First-principles data

RuB2-type osmium diboride; BLYP; elastic stiffness constant C$_{33}$: 650 GPa; elastic stiffness constant C$_{44}$: 156 GPa; elastic stiffness constant C$_{66}$: 177 GPa
trippkeite copper(II) metaarsenite; DFT (r2SCAN); B$_{0}$: 34 GPa
monoclinic neodymium(III) phosphate; vdW-DF2; mean atomic volume: 13.1 Å^3/atom [experiment: volume 12.14 Å³/atom (diffraction)]
rocksalt potassium fluoride; hybrid DFT (HSE06); a-axis length: 5.369 Å [experiment: a = 5.33 Å]
BaMgF$_{4}$ (barium magnesium tetrafluoride) (Cmc2$_{1}$); r2SCAN, Reuss's bound, as under hydrostatic pressure; B$_{0}$: 57 GPa [experiment: bulk modulus 60.65 GPa (orthorhombic, 293 K, adiabatic, Hill average of measured single-crystal constants, ultrasonic pulse)]
Li2CdGeS4 (Pmn21); r2SCANh; theoretical bandgap: 3.49 eV [experiment: band gap 3.15 eV]
wolframite-type MgWO4 (P2/c); HSE06, corrected for spin-orbit coupling; theoretical bandgap: 4.94 eV [experiment: optical gap 4.17 eV (at an unstated temperature, by ultraviolet–visible spectroscopy, on a sample made by solid-state reaction)]
rocksalt lead monotelluride (Fm-3m); DFT (PBE); optical dielectric constant: 26.5 [experiment: electronic permittivity 32.8]
α-AlLiSi$_{2}$O$_{6}$; DFT (PBE); formation energy from the elements: -2.76 eV/atom [experiment: formation enthalpy -3053.5 kJ/mol (α-spodumene, 298.15 K)]
siderite (iron(II) carbonate); DFT (PBE); isotropic shear modulus: 41.6 GPa; polycrystalline Young's modulus E: 110 GPa; Poisson coefficient ν in the isotropic approximation: 0.329; elastic stiffness constant C$_{11}$: 205 GPa; elastic stiffness constant C$_{12}$: 99.3 GPa; elastic stiffness constant C$_{13}$: 67.9 GPa [experiment: shear modulus 51 GPa (siderite, isotropic polycrystalline average), Poisson's ratio 0.32 (siderite), C11 229 GPa (by Brillouin spectroscopy), C12 112 GPa (by Brillouin spectroscopy), C13 75 GPa (by Brillouin spectroscopy); FeCO3 (siderite, R-3c): Young's modulus 125 GPa (film, 298 K, average, polycrystalline corrosion scale grown on carbon steel, Vickers micro-indentation)]
FeGa$_{3}$ (iron trigallide) (P4$_{2}$/mnm); AM05; formation energy from the elements: -0.28 eV/atom [experiment: formation enthalpy -99.2 kJ/mol, or -0.257 eV/atom (powder, 298 K, direct synthesis calorimetry)]
Ag$_{2}$RbSbS$_{4}$ (P3$_{2}$21); DFT (LDA); a-axis length: 6.504 Å; lattice parameter c: 16.289 Å [experiment: a = 6.63, c = 16.7 Å (diffraction)]
MgZn2-type Al$_{2}$Hf; PBE+D3; mean atomic volume: 16.8 Å^3/atom
β-uranic oxide; PBE0; mean atomic volume: 15.5 Å^3/atom [experiment: UO3 (Pm-3m): volume 17.82 Å³/atom (diffraction)]
Er$_{2}$Ba$_{3}$P$_{4}$S$_{16}$ (Pbcn); AM05; a-axis length: 19.112 Å; cell length b: 10.280 Å; lattice parameter c: 12.568 Å [experiment: a = 19.078, b = 10.241, c = 12.568 Å (293 K, diffraction, on the paper's own axes)]
L21 InHfPd$_{2}$; DFT (r2SCAN); mean atomic volume: 17.5 Å^3/atom
brucite MDH; r2SCAN0 (remark: without LO-TO splitting); top zone-centre optical mode: 3959 cm^-1 [experiment: highest zone-centre phonon 3698 cm⁻¹ (brucite, powder, FTIR)]
LaAu (Pnma); DFT (PBEsol); mean atomic volume: 26.5 Å^3/atom
EuCd2P2 (P-3m1); optB88-vdW; mean atomic volume: 23.2 Å^3/atom
PtSe2 (P-3m1); B3LYP (remark: it relaxed far from the starting structure); mean atomic volume: 40.3 Å^3/atom [experiment: volume 20.18 Å³/atom (diffraction)]
β-ruthenium tetraphosphide (P-1); B3LYP; theoretical E$_{g}$ (direct): 2.54 eV [experiment: band gap 0.64 eV (h, triclinic, powder, 400 to 550 K, thermal gap, twice the resistivity activation energy, resistivity vs temperature)]
NaCl-type lanthanum mononitride; r2SCANh; theoretical E$_{g}$ (direct): 0.75 eV
thio-LISICON Li$_{4}$GeS$_{4}$; PBE+D3; mean atomic volume: 17.7 Å^3/atom [experiment: volume 18.59 Å³/atom (diffraction)]
CaF2-type cobalt disilicide; B3LYP; mean atomic volume: 12.8 Å^3/atom [experiment: volume 12.87 Å³/atom (diffraction)]